DFT results

Measurements on unstrained MgTa2O6 (P42/mnm) find a volume of 11.38 Å³/atom (diffraction).
Task: estimate the GGA-PBEsol result for trirutile-type MgTa2O6 (+3% strain applied along the [110] axis).
Answer: volume 12 Å³ per atom

Q: What does r²SCAN give for BaCaZn2Sn2 (Imm2) (2 GPa)?
A: The longest distance from Ba to its first shell of neighbours is 3.509 Å and the change in volume is -4.576 %.

Task: estimate the r²SCAN result for Ru4Rh2NiAl7 (C2/m) (at 3 GPa).
Answer: density of states within about 0.4 eV of the Fermi level 0.280 states/eV per atom

Q: What does PBEsol+DMFT give for Zr5Ti3Co2Ag6 (I4mm) (5 GPa)?
A: The calculated band gap is 0.0 eV.

Task: estimate the PET-MAD-S 1.6 (machine-learned potential) result for TaTi6 (I4/mmm).
Answer: formation energy 0.1 eV per atom

Q: What does evGW@r²SCAN give for AlGa3S4Cl4 (Cm)?
A: The calculated band gap is 6.2 eV.

Q: What does r²SCAN give for Zr2HfRh3 (Immm)?
A: The density of states within about 0.2 eV of the Fermi level is 0.439 states/eV per atom.

Q: What does PBEsol+D3 give for Rb2CaF2I2 (I4/mmm)?
A: The calculated band gap is 4.1 eV.

Task: estimate the PET-OMat-S (machine-learned potential) result for YTiF6 (Fm-3m) (biaxial ε∥ = -1%, (110) plane).
Answer: volume 18 Å³ per atom

Q: What does RPA@r²SCAN give for NiO2 (Fm-3m)?
A: The energy relative to the P-3m1 structure is 472.8 meV/atom.

Q: What does r²SCAN give for LuBiO4 (I41/amd)?
A: The volume is 15 Å³ per atom.

Q: What does GGA-PBEsol give for BaMnAs (P4/nmm) (4.5 GPa)?
A: The elastic constant C44 is -0.69 GPa, the largest spin moment on one atom is 1.859 μB, the shear modulus (Hill average) is 14.21 GPa, the Young's modulus (Hill average) is 38.08 GPa and the Poisson's ratio (Hill average) is 0.340.

Task: estimate the DFT-LDA result for TiCr2S6 (C2/m) (+0.75% strain applied along the [010] axis) (remark: doubtful: the run may have ended in a false, metastable or unconverged electronic or spin state).
Answer: density of states within about 0.2 eV of the Fermi level 1.477 states/eV per atom and largest spin moment on one atom 0.000 μB

Q: What does r²SCAN give for In2GaAlO6 (Cm) (+1% biaxial strain in the (010) plane)?
A: The lattice constant a is 12.44 Å, the lattice constant b is 3.178 Å, the lattice constant c is 6.008 Å, the density is 5.949 g/cm³, the mean distance to the nearest neighbour is 1.921 Å and the shortest distance from O to its first shell of neighbours is 1.784 Å.

Task: estimate the HSE06+D3(BJ) result for SmS2 (P4/nmm).
Answer: magnetic moment 1.7 μB per atom

Task: estimate the GGA-PBEsol result for GaAl3SbAs3 (P3m1).
Answer: elastic constant C44 28.01 GPa, Poisson's ratio (Hill average) 0.278, Vickers hardness (empirical estimate) 5.099 GPa, longitudinal speed of sound in a polycrystal 5.094 km/s, transverse speed of sound in a polycrystal 2.827 km/s and elastic Debye temperature 323.1 K

Q: What does r²SCANh give for RbCrVCl6 (P-31c) (biaxial ε∥ = +0.5%, (0001) plane)?
A: The largest spin moment on one atom is 3.049 μB.

Task: estimate the GGA-PBEsol result for Ba2YInAg2S2Se4 (C2/m) (+0.75% strain applied along the [100] axis).
Answer: volume 25 Å³ per atom

Task: estimate the HSE06+D3 result for C8H16N2O8S2 (P-1) (-0.5% strain applied along the [001] axis).
Answer: calculated smallest direct gap 4.804 eV

Q: What does RS-DDH give for C6H9BF3NO (P21/c)?
A: The calculated band gap is 6.8 eV.

Q: What does PET-OMat-S (machine-learned potential) give for MgCd3SSe3 (P3m1) (remark: without LO-TO splitting)?
A: The highest zone-center phonon is 290 cm⁻¹.

Q: What does MS-B86bl give for Hf10Al6N (P-31m)?
A: The density of states within about 0.4 eV of the Fermi level is 0.744 states/eV per atom.

In the lab, IrGe (Pnma) shows a formation enthalpy of -66.21 kJ/mol (direct synthesis calorimetry).
Task: estimate the DFT-LDA result for IrGe (P63/mmc).
Answer: formation energy -0.3 eV per atom

Task: estimate the GW (G₀W₀@r²SCAN) result for RuO4 (C2/c) (biaxial ε∥ = -3%, (100) plane).
Answer: calculated smallest direct gap 4.720 eV